Calculated properties

2H-WTe2 (P63/mmc); rev-vdW-DF2; atomic volume 25.7 A^3/atom
HfSnS2Se2 (Pm, monoclinic); PBE+D3(BJ); atomic volume 23.8 A^3/atom
Y3NiPd2Al3 (P-6); DFT (PBEsol); atomic volume 18.8 A^3/atom
FeCo2NiPd4 (Pm); EAM (force field); atomic volume 13.2 A^3/atom
Li4Al3GaC4 (P-43m, cubic); DFT (PBEsol) (remark: doubtful); atomic volume 9.8 A^3/atom
Al3NPAs (P3m1, trigonal); DFT (PBEsol); atomic volume 17.6 A^3/atom
Cs4Au7Sn2 (R-3m, rhombohedral); DFT (PBEsol); atomic volume 30.6 A^3/atom [expt.: volume 30.41 Å³/atom (diffraction)]
Ni4TiSiO8 (F-43m, cubic); DFT (PBEsol); atomic volume 9.7 A^3/atom
In3PAs2 (I-4m2); DFT (PBEsol); atomic volume 27.3 A^3/atom
CsRbSnI6 (F-43m, cubic); DFT (PBEsol); atomic volume 42.4 A^3/atom
rock-salt NaF (Fm-3m); SevenNet-0 (machine-learned potential); atomic volume 12.9 A^3/atom [expt.: volume 12.49 Å³/atom (341 K, diffraction)]
WSTe (Cm, monoclinic); PBE+D3(BJ); atomic volume 21.5 A^3/atom